Calculated properties

Task: estimate the r²SCAN result for cubic Ca5Ir6O18 (Im-3).
Answer: volume 13.0 Å³ per atom

Q: What does r²SCAN give for Ti2Co3Sn2 (P-4m2)?
A: The volume is 15.3 Å³ per atom.

Task: estimate the r²SCAN result for Er11Ir4Tl9 (Cmmm).
Answer: volume 23.9 Å³ per atom

Q: What does r²SCAN give for monoclinic Al2Ge2O7 (C2/c)?
A: The volume is 11.5 Å³ per atom.
In the lab, it shows a volume of 11.39 Å³/atom (diffraction).

Q: What does r²SCANh give for orthorhombic NaTlS2 (Pna2_1)?
A: The volume is 28.1 Å³ per atom.

Q: What does GGA-PBEsol give for monoclinic AlTaO4 (C2/m)?
A: The volume is 11.8 Å³ per atom.
Measurements on it find a volume of 11.73 Å³/atom (diffraction).

Task: estimate the r²SCAN result for TiO2-II (Pbcn).
Answer: volume 10.2 Å³ per atom
When TiO2 (P42/mnm) is measured, the volume is 10.41 Å³/atom (diffraction).

Q: What does r²SCAN give for tetragonal Sc2Mg2Zr (I4/mmm)?
A: The volume is 23.5 Å³ per atom.

Task: estimate the r²SCAN result for tetragonal TaMo4 (I4/mmm).
Answer: volume 16.1 Å³ per atom

Task: estimate the r²SCAN+rVV10 result for SrAg4Sb2 (R-3m).
Answer: volume 23.1 Å³ per atom
Experimentally, it has a volume of 23.19 Å³/atom (295 K, diffraction).

Q: What does r²SCAN give for tetragonal Ca2Cu3Si5 (P-4m2)?
A: The volume is 16.4 Å³ per atom.

Q: What does r²SCAN give for Sc2Zr3N4 (R-3m)?
A: The volume is 13.1 Å³ per atom.

Q: What does r²SCAN give for CrB-type SrSi (Cmcm)?
A: The volume is 27.7 Å³ per atom.
Measurements on it find a volume of 27.64 Å³/atom (diffraction).

Task: estimate the HSE result for orthorhombic Ag2HgGeSe4 (Pmn2_1).
Answer: volume 26.8 Å³ per atom

Q: What does r²SCANh give for tetragonal TmAgS2 (I4_1md)?
A: The volume is 21.2 Å³ per atom.

Q: What does r²SCAN+rVV10 give for HfNiBi (Pmma)?
A: The volume is 21.8 Å³ per atom.

Task: estimate the r²SCAN result for orthorhombic TbCu4Ga (Cmmm).
Answer: volume 15.0 Å³ per atom

Task: estimate the r²SCAN result for cubic HfW3N4 (Pm-3m).
Answer: volume 10.5 Å³ per atom

Q: What does r²SCAN give for cubic YPt2Al (Fm-3m)?
A: The volume is 17.9 Å³ per atom.

Q: What does r²SCAN give for hexagonal K2Ca2Si2O7 (P6_3/mmc)?
A: The volume is 15.3 Å³ per atom.

Q: What does r²SCAN give for stillwellite-type LaGeBO5 (P3_1)?
A: The volume is 12.2 Å³ per atom.
Experiment gives LaGeBO5 (P31) a volume of 12.23 Å³/atom (diffraction).

Task: estimate the r²SCAN result for tetragonal KPt4Ge2 (P4_2/mnm).
Answer: volume 17.6 Å³ per atom

Q: What does vdW-DF3-opt2 give for Sc5SbTe4 (R-3m)?
A: The volume is 25.1 Å³ per atom.

Q: What does r²SCAN give for tetragonal NaGdPd2F8 (I422)?
A: The volume is 13.5 Å³ per atom.

Q: What does r²SCAN give for cubic ScPtBi (F-43m)?
A: The volume is 22.8 Å³ per atom.

Q: What does r²SCAN give for tetragonal Ba9In4 (I4/m)?
A: The volume is 46.0 Å³ per atom.

Q: What does HSE give for orthorhombic BiInO3 (Pna2_1)?
A: The volume is 14.2 Å³ per atom.
In experiments on it, the volume is 13.99 Å³/atom (diffraction).

Q: What does r²SCAN give for tetragonal Zr2Cu (I4/mmm)?
A: The volume is 19.3 Å³ per atom.
When Zr2Cu (I4/mmm) is measured, the volume is 19.33 Å³/atom (diffraction).

Q: What does r²SCAN+rVV10 give for orthorhombic MgRhBi (Cmcm)?
A: The volume is 19.3 Å³ per atom.

Q: What does r²SCAN give for orthorhombic PrAgAs2 (Pnma)?
A: The volume is 22.3 Å³ per atom.
Measurements on it find a volume of 21.57 Å³/atom (diffraction).

Task: estimate the r²SCAN result for LaBiO4 (C2/c).
Answer: volume 14.9 Å³ per atom

Task: estimate the r²SCAN result for TaCo2Al5 (I4/mmm).
Answer: volume 13.5 Å³ per atom